formula	symmetry	case	theory	remark	highest phonon wavenumber at q = 0 (without LO–TO splitting) [1/cm]	experimental value
wurtzite AlP	P6_3mc	-	DFT-PBEsol	without LO-TO splitting	434	-
Ag2MgTe2	P-3m1	-	vdW-DF3-opt2	without LO-TO splitting	194	-
Cd6SeS3Te2	C2	-	PET-OMAD-S+D3(BJ) (machine-learned potential)	without LO-TO splitting	284	-
CsLiZnTe2	I-4m2	-	DFT (r2SCAN)	without LO-TO splitting	328	-
Zn3Ga2Se6	R3	+2% uniaxial strain along [0001]	DFT (r2SCAN)	without LO-TO splitting	248	-
In3N2P	I-4m2	-	PET-OMAD-S (machine-learned potential)	without LO-TO splitting	484	-
Ni2Al	I4/mmm	-	hybrid DFT (HSE06)	without LO-TO splitting	322	-
GaInCu2Se2Te2	C2	under biaxial strain of -3% in the (001) plane	DFT-PBEsol	without LO-TO splitting	231	-
AlAg2Pd2	I4/mmm	-	EAM (force field)	doubtful: it relaxed to a cell whose proportions differ from the given one's by over 8%; without LO-TO splitting	284	-
CoCN2	P6_3/mmc	-	hybrid DFT (HSE06)	without LO-TO splitting	2047	-
Ga2AsSb	P3m1	8 GPa	GAM	without LO-TO splitting	271	-
HfZnCu2S4	I-42m	-	DFT (r2SCAN)	without LO-TO splitting	373	-
Cr3VB2	Fmm2	+1.6% [001] uniaxial strain, lateral dimensions fixed	DFT-PBEsol	without LO-TO splitting	677	-
Heusler GaMnCo2	-	-	DFT-PBEsol	without LO-TO splitting	270	GaMnCo2 (Fm-3m): highest zone-centre phonon = 260 cm⁻¹ (film, room-temperature infrared reflectance and transmittance)
NbCuO3	C2/m	under biaxial strain of +1% in the (001) plane	DFT (r2SCAN)	without LO-TO splitting	886	-
Bi2LiLa	P4/nmm	-	DFT (r2SCAN)	without LO-TO splitting	337	-
SnPb3S4	R-3m	under biaxial strain of -1.2% in the (0001) plane	DFT (r2SCAN)	without LO-TO splitting	241	-
Cu2O3	Fdd2	-	DFT (r2SCAN)	without LO-TO splitting	646	-
Ba2SrS3	P-3m1	-	DFT (r2SCAN)	without LO-TO splitting	249	-
GaAl6P6As	R3m	-	PET-MAD-S 1.6 (machine-learned potential)	without LO-TO splitting	479	-
In3AlN2PAs	P1	ε_[001] = -1%, uniaxial	PET-MAD-S 1.6 (machine-learned potential)	without LO-TO splitting	641	-
CuPt2Mo	P4/mmm	-	PET-OMat-S (machine-learned potential)	without LO-TO splitting	218	-
ZrTa3Si4Te4	I4mm	+1.2% biaxial strain in the (001) plane	r²SCAN+D3(BJ)	without LO-TO splitting	412	-
Heusler AlCo2Nb	Fm-3m	under biaxial strain of +1.6% in the (001) plane	BEEF-vdW	without LO-TO splitting	318	-